DFT results

LiRuAlH6 in R3 / r²SCAN with the gap of HSE06, with independent particles / largest principal refractive index at 450 nm: 2.25
Sr2EuMgSi2O8 in No. 14 / DFT-HSE06 / theoretical band-gap energy: 3.1 eV
SmTm9Bi2Pt2Sn7Ge2SiO42 in No. 12, temperature: 300 / Boltzmann equation in r²SCAN / average lattice thermal conductivity at room temperature (r2SCAN): 2.07 W/m·K / mean relative phonon linewidth at room temperature (r2SCAN): 4.7 % / fraction of the phonon thermal conductivity carried by interband tunneling at room temperature (r2SCAN BTE): 34.97 %
Zn3BeSe4 in No. 121, temperature: 300 / DFT-r2SCAN / c-axis lattice thermal conductivity at room temperature from the Boltzmann transport equation with r2SCAN: 14.66 W/m·K / relative increase in r²SCAN κ_lat at room temperature on removing phonon-isotope scattering: 6.7 %
LiMgIn3P4 in I222 / DD-r²SCANH with spin-orbit coupling / theoretical band-gap energy: 2.0 eV
Zr2P4O13S in No. 5 / r²SCAN+rVV10 / volume per atom: 15 A^3/atom
NbN (11-21) surface in No. 189 / DFT-r2SCAN / specific surface energy: 2.7 J m-2
orthorhombic GeS / r²SCAN+D4 / theoretical band-gap energy: 0.8 eV [measured: band gap 1.8 eV (orthorhombic)]
NaInTe2 in Ibam / r²SCAN+rVV10 / volume per atom: 31 A^3/atom [measured: NaInTe2 (I4/mcm): volume 31.53 Å³/atom (diffraction)]
ScNbO4 in P21/c, wavelength: 193 / HSE06 with independent particles, at long wavelengths / long-wavelength refractive index (HSE06-IPA): 2.14 / long-wavelength birefringence in the independent-particle approximation with HSE06 bands: 0.137
BiIn7Sb2Te6 in P1 / HSE06, with r²SCAN's spin-orbit correction / theoretical bandgap of the photodiode absorber: 0.70 eV
In7Sb3Te6 in F222 / DFT-HSE06 / theoretical band-gap energy: 0.8 eV
Ca7Bi3O2 in No. 65 / r²SCAN, from the optical spectrum / intraband plasma energy ħω_p: 2.14 eV
NaCa3Gd4Ti3Ta4NbO28 in No. 1 / DFT-r2SCAN / ρ: 6.71 g/cc / decomposition energy ΔEd (compound minus competing phases): 43 meV atom⁻¹ / cohesive energy of the solid: 6.89 eV atom⁻¹
AgScS2 in Fd-3m / r²SCAN+rVV10 / ρ: 4.71 g/cc / cohesive energy of the solid: 4.79 eV atom⁻¹
Nb17Mo14O16 in No. 123, spin-unpolarized / DFT-r2SCAN / theoretical band-gap energy: 0.0 eV